First-principles data

Q: What does SevenNet-0+D3(BJ) (machine-learned potential) give for Ba5BiSbO2 (Cm)?
A: The volume per atom is 33.8 Å^3/atom.

Task: estimate the N12 result for NbTe4 (P4/mcc) (-1.5% biaxial strain in the (100) plane).
Answer: volume per atom 27.6 Å^3/atom
In the lab, unstrained NbTe4 (P4/mcc) shows a volume of 28.88 Å³/atom (diffraction).

Q: What does r2SCAN50 give for ZrSnO4 (P-421m) (remark: doubtful: it includes the strain energy of another functional's geometry)?
A: The configurational energy (I41md ordering taken as zero) is -0.924 meV atom⁻¹.

Task: estimate the SCAN+rVV10 result for Mg2Sc2Pt3 (R-3m) ((0001)-plane biaxial strain: +3%).
Answer: volume per atom 18.7 Å^3/atom

Q: What does SevenNet-l3i5 (machine-learned potential) give for KLiSn4Cl10 (I422) (1.5 GPa)?
A: The volume per atom is 25.7 Å^3/atom.

Task: estimate the DFT (LDA) result for Ta2TiSi2C5 (P3m1) (at 20 GPa).
Answer: computed band gap 0.00 eV

Task: estimate the r2SCAN+D3(BJ) result for C30H16N9 (P-1) (2 GPa).
Answer: maximum spin magnetic moment on a single atom 0.074 μ_B

Q: What does optB86b-vdW give for V4WC4P (R-3m)?
A: The formation energy from the elements is -0.42 eV/atom.